HSE06 run on Ba4PtSe3 (barium platinum selenide) (No. 139) finished: calculated minimum direct band gap = 2.80 eV, bandgap calculated with spin–orbit coupling (SOC) = 2.56 eV
r2SCAN+rVV10 run on CaYGaSe4 (Pnma) finished: crystallographic density D_x = 4.36 g/cc, formation energy ΔE_cp relative to the most competing phases = 6 meV atom⁻¹, energy of cohesion = 4.60 eV/atom
r2SCAN+rVV10 run on Ca3SnSe4 (calcium tin selenide) (No. 221), (210) surface finished: surface energy σ = 0.7 J/m^2
r2SCAN run on Zn9Ge8Ta2O30 (No. 146) finished: magnetization M = 0.0 μB/atom
r2SCAN run on TlTa7O19 (thallium tantalum oxide) (No. 188), (0001) surface, on: anion finished: H adsorption energy at an anion site = -2.53 eV
r2SCAN with independent particles and HSE06's gap, at long wavelengths run on B3AsP2 (No. 36), gap: HSE06, wavelength: 589, thickness: 500 finished: n(0) (IPA) = 2.91, long-wavelength birefringence in the independent-particle approximation = 0.066
r2SCAN+rVV10 run on intermetallic NiPdBe (No. 129) finished: mean atomic volume = 11 Å³ per atom
r2SCAN run on LaAuO2 (R-3m) finished: formation enthalpy = -2.4 eV/atom
G0W0 with spin-orbit coupling run on strontium aluminum niobate (Sr2AlNbO6) (No. 225) finished: calculated VBM–CBM gap = 5.1 eV
a hydrogen-like model (on r2SCAN's band mass) run on Al2C (aluminum carbide) (No. 194), H_i defect (remark: a hydrogen-like estimate) finished: donor ionization energy = 0.01 eV, distance of the deepest charge transition level from the closer band edge = 0.01 eV
rev-vdW-DF2 run on BiTcO5 (bismuth technetium oxide) (No. 2) finished: magnetization M = 0.0 μB/atom
HSE06, as a correction to r2SCAN+rVV10 run on K2Sr8Te9 (potassium strontium telluride) (No. 166), (0001) surface finished: ionisation energy (IE) of the most stable crystal face calculated with HSE06 = 1.59 eV, EA (HSE06) = -0.89 eV
r2SCAN run on Cu15Si4 (copper silicide) (No. 220) finished: formation energy E_f of the most favorable swap defect between two different elements = 0.95 eV
vdW-DF3-opt2 run on RuW18S35 (ruthenium tungsten sulfide) (No. 156) finished: crystallographic density D_x = 7.87 g/cc
HSEsol run on Ba4SnO6 (barium tin oxide) (No. 167) finished: magnetization M = 0.0 μB/atom
r2SCAN run on CaLa7Bi7TeO32 (P1) finished: B_0 = 117 GPa
r2SCAN+rVV10 run on calcium pyrophosphate (Ca2P2O7) (No. 15) finished: crystallographic density D_x = 3.01 g/cc, formation energy ΔE_cp relative to the most competing phases = 25 meV atom⁻¹, energy of cohesion = 5.89 eV/atom; vs expt.: Ca2P2O7 (phase not stated): density = 3.09 g/cm³ (288 to 298 K)
r2SCAN+U run on copper germanate (CuGeO3) (No. 148) finished: mean atomic volume = 17 Å³ per atom; vs expt.: CuGeO3 (Pmma): volume = 11.95 Å³/atom (diffraction)
r2SCAN run on Li2HfN2 (lithium hafnium nitride) (No. 164) finished: magnetization M = 0.0 μB/atom
r2SCAN run on (01-18) intermetallic Ca2Ir5Ga2 surface (No. 166) finished: surface energy σ = 1.7 J/m^2
r2SCAN run on Fe5Co9NiSi5 (iron cobalt nickel silicide) (No. 4) (remark: the magnetic order is undecided) finished: maximum atomic magnetic moment μ_max = 3.10 Bohr magnetons, saturation magnetic polarisation J_s = 1.52 T, spin polarization ratio at the Fermi energy (absolute value) = 23 %, E(lowest non-FM order) − E(FM) = 4 meV per magnetic atom
r2SCAN run on MgZn2Al6O12 (magnesium zinc aluminum oxide) (No. 164) finished: crystallographic density D_x = 4.27 g/cc, energy of cohesion = 5.89 eV/atom
r2SCAN+U run on Sr7LaCu4(CO4)(AsO4)7 (No. 6) finished: crystallographic density D_x = 4.40 g/cc
r2SCAN run on lanthanum cobaltite (LaCoO3) (No. 11) finished: mean atomic volume = 13 Å³ per atom; vs expt.: LaCoO3 (Pm-3m): volume = 11.15 Å³/atom (diffraction)
an estimate of Ce³⁺'s light (r2SCAN+U ΔSCF and a learned potential's force constants, scaled to measurement) run on LuAP (LuAlO3) (No. 206) finished: estimated Ce³⁺ 5d→4f emission energy = 2.45 eV
r2SCAN run on Li2Ir2B (P4/mbm) finished: magnetization M = 0.0 μB/atom
r2SCAN run on CaScInTeSe6 (No. 5) finished: formation enthalpy = -1.1 eV/atom
r2SCAN run on (010) Ca12Hf5GeO24 surface (No. 2) finished: surface energy σ = 1.1 J/m^2
r2SCANh run on Zn16IrP7N24 (No. 6) finished: bandgap calculated with spin–orbit coupling (SOC) = 1.71 eV, crystallographic density D_x = 5.84 g/cc, formation energy ΔE_cp relative to the most competing phases = 80 meV atom⁻¹
r2SCAN+D4 run on AlGeH3CO3 (No. 148) finished: crystallographic density D_x = 2.68 g/cc, formation energy ΔE_cp relative to the most competing phases = 20 meV atom⁻¹
HSE06+D3 run on Cs2NaLi4SbTe2 (No. 139) finished: calculated VBM–CBM gap = 2.0 eV
r2SCAN run on KScSe2 (potassium scandium selenide) (No. 166), V_Sc^× defect, Sc-rich finished: formation energy E_f = 8.3 eV